First-principles data

According to DFT-PBEsol, Lu2S2Se [Immm, orthorhombic] (remark: without LO-TO splitting) has an ω_max(Γ) of 318 cm⁻¹. At the SevenNet-0 (machine-learned potential) level, Mg3Zn2Se2Te3 [Imm2, orthorhombic] (remark: without LO-TO splitting) shows an ω_max(Γ) of 283 cm⁻¹. According to DFT-PBEsol, Al5P2AsN2 [I-4m2, tetragonal] (under 6 GPa pressure) (remark: without LO-TO splitting) has an ω_max(Γ) of 661 cm⁻¹. Experiment gives In2O3 (cubic bixbyite, Ia-3) a highest zone-centre phonon of 628 cm⁻¹ (powder, 300 K, Raman scattering). According to DFT-PBEsol, In2O3 (indium oxide) [C2/m, monoclinic] (remark: without LO-TO splitting) has an ω_max(Γ) of 627 cm⁻¹. According to PET-OMat-S (machine-learned potential), B2 CoGa [Pm-3m] (remark: without LO-TO splitting) has an ω_max(Γ) of 227 cm⁻¹. At the BLYP level, LiNbIrTl [F-43m, cubic] (remark: without LO-TO splitting) shows an ω_max(Γ) of 338 cm⁻¹. According to DFT-PBEsol, TiFe2Co2Au [Imm2, orthorhombic] ((001) in-plane biaxial strain of +1%) (remark: doubtful; without LO-TO splitting) has an ω_max(Γ) of 352 cm⁻¹. According to DFT (r2SCAN), SrCaLa4In2N2 [I4/mmm, tetragonal] (remark: without LO-TO splitting) has an ω_max(Γ) of 372 cm⁻¹. According to PBEsol+D3(BJ), Li2HgSiSe2Te2 [Fmm2, orthorhombic] (remark: without LO-TO splitting) has an ω_max(Γ) of 448 cm⁻¹. At the DFT-PBEsol level, KIrS2 [R3m] (remark: without LO-TO splitting) shows an ω_max(Γ) of 344 cm⁻¹. According to DFT-PBEsol, SrB2HfO6 [R-3c, rhombohedral] (with the lattice vectors of BaB2HfO6) (remark: without LO-TO splitting) has an ω_max(Γ) of 1196 cm⁻¹. According to DFT (r2SCAN), TaIrCu [Imm2] (remark: without LO-TO splitting) has an ω_max(Γ) of 225 cm⁻¹. At the DFT (r2SCAN) level, Fe7Al2 [P-3m1, trigonal] (+3.6% biaxial strain in (0001), no Poisson relaxation) (remark: without LO-TO splitting) shows an ω_max(Γ) of 328 cm⁻¹. According to DFT (r2SCAN), CuV2Te4 [C2/m] (remark: without LO-TO splitting) has an ω_max(Γ) of 249 cm⁻¹. According to r2SCAN+D3(BJ), SnWMoS6 [Cm, monoclinic] (remark: without LO-TO splitting) has an ω_max(Γ) of 432 cm⁻¹. According to hybrid DFT (HSE06), L12 Ni3Co (remark: without LO-TO splitting) has an ω_max(Γ) of 297 cm⁻¹. At the DFT (r2SCAN) level, AgInGeO4 [I-4, tetragonal] (remark: without LO-TO splitting) shows an ω_max(Γ) of 794 cm⁻¹. According to DFT (r2SCAN), Au3In [Pm-3m] (remark: without LO-TO splitting) has an ω_max(Γ) of 130 cm⁻¹. According to PET-OMat-S (machine-learned potential), Be3Hg2ZnS6 [P3m1] (remark: without LO-TO splitting) has an ω_max(Γ) of 620 cm⁻¹. At the SevenNet-0 (machine-learned potential) level, CsCaCO3F [P-6m2] (remark: without LO-TO splitting) shows an ω_max(Γ) of 1409 cm⁻¹. As measured, NbTe2 (monoclinic distorted 1T, C2/m) has a highest zone-centre phonon of 254.1 cm⁻¹ (Raman spectroscopy). According to rVV10, 1T-niobium ditelluride (remark: without LO-TO splitting) has an ω_max(Γ) of 244 cm⁻¹. At the DFT-PBEsol level, Cs2HgSiSe4 [I-42m, tetragonal] (remark: without LO-TO splitting) shows an ω_max(Γ) of 392 cm⁻¹. At the DFT (LDA) level, CsCl-type ruthenium aluminide ((110) in-plane biaxial strain of +1.5%) (remark: without LO-TO splitting) shows an ω_max(Γ) of 331 cm⁻¹. At the DFT-PBEsol level, Ge5STe4 [R3m, rhombohedral] (remark: doubtful: it relaxed to a cell whose proportions differ from the given one's by over 8%; without LO-TO splitting) shows an ω_max(Γ) of 281 cm⁻¹. At the DFT-PBEsol level, Cu3Au-type Mn3Ge (remark: without LO-TO splitting) shows an ω_max(Γ) of 306 cm⁻¹. At the hybrid DFT (HSE06) level, CuZnAs [P6_3mc, hexagonal] ((11-20) in-plane biaxial strain of +2.4%) (remark: without LO-TO splitting) shows an ω_max(Γ) of 220 cm⁻¹. According to DFT-PBEsol, InGa4AlP6 [P3m1, trigonal] (remark: without LO-TO splitting) has an ω_max(Γ) of 454 cm⁻¹. According to DFT (r2SCAN), TaNbRh2Pt2Zn2 [C222, orthorhombic] (remark: without LO-TO splitting) has an ω_max(Γ) of 244 cm⁻¹. According to DFT (r2SCAN), In2Al4AsSb5 [P3m1] (remark: without LO-TO splitting) has an ω_max(Γ) of 350 cm⁻¹. At the SOGGA level, ZnHg2Te3 [I-4m2, tetragonal] (remark: without LO-TO splitting) shows an ω_max(Γ) of 174 cm⁻¹. At the DFT (r2SCAN) level, Cd2Ag3 [Immm, orthorhombic] (uniaxial strain ∥ [001]: -4.5%, transverse dimensions constant) (remark: without LO-TO splitting) shows an ω_max(Γ) of 156 cm⁻¹. According to DFT (r2SCAN), CuAuCdGeS3Te [P1, triclinic] (under 2 GPa pressure) (remark: without LO-TO splitting) has an ω_max(Γ) of 370 cm⁻¹.